Mo6NbW in Pmmm, 2 + 2 superlattice by PBE+SOC (remark: doubtful: it includes the strain energy of another functional's geometry) -> E_f 0.0 eV atom⁻¹
GeSe2, 2D sheet, two layers, turned 180°, Se over a deeper Se by PBE+D3(BJ) -> cell length a 3.589 Å, mean nearest-neighbour (NN) spacing 2.568 Å, thickness t measured between outermost atomic centres 8.937 Å, spacing d between monolayer centers in the bilayer 5.902 Å
TaTiNb2C2 in P3m1, 1 + 1 superlattice by RPBE (remark: doubtful: it includes the strain energy of another functional's geometry) -> E_f -0.6 eV atom⁻¹
IrNi3 in R-3m by PBE -> E_f 0.1 eV atom⁻¹
AsGaInN in Pmm2 by PBE+D3 -> average DOS within approximately ±0.4 eV of the Fermi level 0.220 states/eV per atom
BrIn in Cmcm by PBE -> directionally averaged hole effective mass (harmonic mean) 0.248 mₑ
Ni2PdPtZn4 in Pmmm, 2 + 2 superlattice by r2SCAN -> average DOS within approximately ±0.4 eV of the Fermi level 0.282 states/eV per atom
BiSbTe3, 2D sheet, two layers, parallel, Te over Sb by PBEsol+D3(BJ) -> theoretical min. direct gap 0.568 eV
Al3PSb2 in Imm2 by PBE+D3(BJ) (remark: doubtful) -> directionally averaged hole effective mass (harmonic mean) 0.222 mₑ
Ba3BiSbSr in Pmmm, 2 + 2 superlattice by optB88-vdW -> volume 44 Å^3/atom
BiLiMg in P4/nmm by PBEsol -> volume 23 Å^3/atom
PdPtSe4 in P2/m by PBE+D3(BJ) -> E_f -0.3 eV atom⁻¹
GePdPtSi in Pm, 2 + 2 superlattice by PBE -> average DOS within approximately ±0.4 eV of the Fermi level 0.269 states/eV per atom
CoCu2Ni2Pt in P3m1, 1 + 1 superlattice by PET-OMat-S (machine-learned potential) -> single-crystal elastic constant C44 59.77 GPa
ordered PbSnSe0.5S0.5Te in P4/mmm, 2 + 2 superlattice by PBE -> theoretical band-gap energy 0.0 eV
ordered InMg0.5Zn0.5SiN3 in P1, 1 + 1 superlattice by PBEsol -> volume 12 Å^3/atom
Bi2S3, 2D sheet by PBEsol+D3(BJ) -> ionization energy 6.3 eV
dhcp Au by PBEsol -> calculated density 19.23 g/cm³, mean nearest-neighbour (NN) spacing 2.876 Å, cell length a 2.876 Å, lattice parameter c 9.493 Å, mean bond length at the Au site for 12-fold coordination 2.886 Å [experimental value: Au (Fm-3m): density 19.3 g/cm³ (pure)]
rock-salt AlP in Fm-3m by PBE -> cell length a 5.070 Å, calculated density 2.953 g/cm³, mean nearest-neighbour (NN) spacing 2.535 Å, mean bond length at the P site for 6-fold coordination 2.535 Å [experimental value: AlP (cubic, F-43m): density 2.4 g/cm³ (300 K)]
ordered SnPbS0.5Se1.5 in Pm, 2 + 2 superlattice by rev-vdW-DF2 -> directionally averaged hole effective mass (harmonic mean) 0.212 mₑ
MoSTe, 2D sheet, two layers, parallel, Te over S by r²SCAN+D3(BJ) -> theoretical band-gap energy 0.0 eV
anatase O2Ti in I4_1/amd by PET-MAD-S 1.6 (machine-learned potential) -> volume 11 Å^3/atom [experimental value: volume 12.01 Å³/atom (diffraction)]
ordered In0.25Ga0.25Al0.5N in P3m1, 1 + 1 superlattice by HSE06@PBE -> theoretical band-gap energy 2.4 eV
La2PbSn5 in Pmmm by PET-OMat-S (machine-learned potential) -> bulk modulus B 52 GPa
GdO3Y in P3m1 by PBEsol -> net spin moment 1.4 μB per atom
ordered ZnS0.5Se0.25Te0.25 in Pm by PBE -> volume 23 Å^3/atom
ZrSnS3Se in P3m1 by PBE+D3(BJ) -> volume 23 Å^3/atom
In4AsPSb2 in Pm, 1 + 1 superlattice by AM05 -> volume 31 Å^3/atom
PtSSe, 2D sheet by PBE+D3(BJ) (remark: doubtful) -> conduction band minimum below the vacuum level 4.1 eV
CuInNiSb in Pm, 1 + 1 superlattice by PBE -> E_f 0.0 eV atom⁻¹
Ga2AlInO6 in Cm, 1 + 1 superlattice by SevenNet-l3i5 (machine-learned potential) -> E_f -2.0 eV atom⁻¹
GaRe3 in I4/mmm by PET-OMat-S (machine-learned potential) -> volume 15 Å^3/atom